Cs2In6Ge3Te14 (P-3m1): theory against experiment

Density
- calculated, r²SCAN+rVV10: 5.22 g/cm³
- calculated, r2SCAN: 5.01 g/cm³
- expt.: 5.3 g/cm³ (trigonal, X-ray density)

Volume
- calculated, r²SCAN+rVV10: 37.65 Å³/atom
- calculated, r2SCAN: 39.26 Å³/atom
- expt.: 37.08 Å³/atom (293 K, diffraction)